monoclinic Ni2FeSe3 (space group P2_1/m); r²SCAN+rVV10; mean atoms-in-molecules (AIM) charge on Ni 0.25 e; mean atoms-in-molecules (AIM) charge on Fe 0.87 e; mean atoms-in-molecules (AIM) charge on Se -0.46 e
Na3U2VSe6 (space group C2/m); r2SCAN meta-GGA; magnetization 0.31 T
YScCu (space group Pnma); r2SCAN meta-GGA; worst-axis ρ0λ 60.1 ×10⁻¹⁶ Ω m²
hexagonal EuIn2As2 (space group P6_3/mmc); r²SCAN+rVV10; magnetic moment 1.40 Bohr magnetons per atom; vs observed: saturation moment per atom = 1.4 μB (hexagonal, single crystal, in a saturating field, 5 K, SQUID magnetisation)
monoclinic KCdZnCl5 (space group C2/c); r²SCAN+rVV10; mean atoms-in-molecules (AIM) charge on K 0.88 e; mean atoms-in-molecules (AIM) charge on Cd 1.24 e; mean atoms-in-molecules (AIM) charge on Zn 1.18 e; mean atoms-in-molecules (AIM) charge on Cl -0.66 e
Rb2NaCo(CN)6 (space group P21/c); HSE06 hybrid DFT; computed smallest direct band-gap energy Eg,dir 6.87 eV; computed electronic band gap Eg with SOC included 6.84 eV
orthorhombic Y5Ag2Ga2 (space group Cmce); r2SCAN meta-GGA; 4d-projected local density of states at the Fermi level per eV per yttrium atom 0.93; 4d-projected local density of states at the Fermi level per eV per silver atom 0.049; 4s-projected local density of states at the Fermi level per eV per gallium atom 0.016; 4p-projected local density of states at the Fermi level per eV per gallium atom 0.36
NdPO4 (space group P6222); r²SCAN shifted to the HSE06 gap (remark: 4f levels left out); direct absorption onset at α = 1 μm⁻¹ 7.37 eV; computed excess of the optical onset over the energy gap 0.35 eV; direct absorption onset at α = 10 μm⁻¹ 7.64 eV; linear absorption coefficient (direct transitions, 589 nm) 0.00 per μm; theoretical maximum power conversion efficiency of a 0.5 μm thick solar cell from direct absorption 0.0 %